Computed values

compound  symmetry  system  method  volume per atom [Å³ per atom]  measured
AlSc$_3$Zn$_2$O$_8$  R$\bar{3}$m  (0001) plane strained biaxially by +2%  DFT-PBEsol  11.5  -
Sr2HfRuO6  I4/m  +2% biaxial strain in the (100) plane  DFT-PBE  13.4  -
Ge$_5$Si  Imm2  -  LAK  23.5  -
CuC5N3H4S  P21  -0.5% biaxial strain in the (001) plane  PBE+D3(BJ)  11.3  unstrained CuC5N3H4S (P21): volume = 12.08 Å³/atom (293 K, diffraction)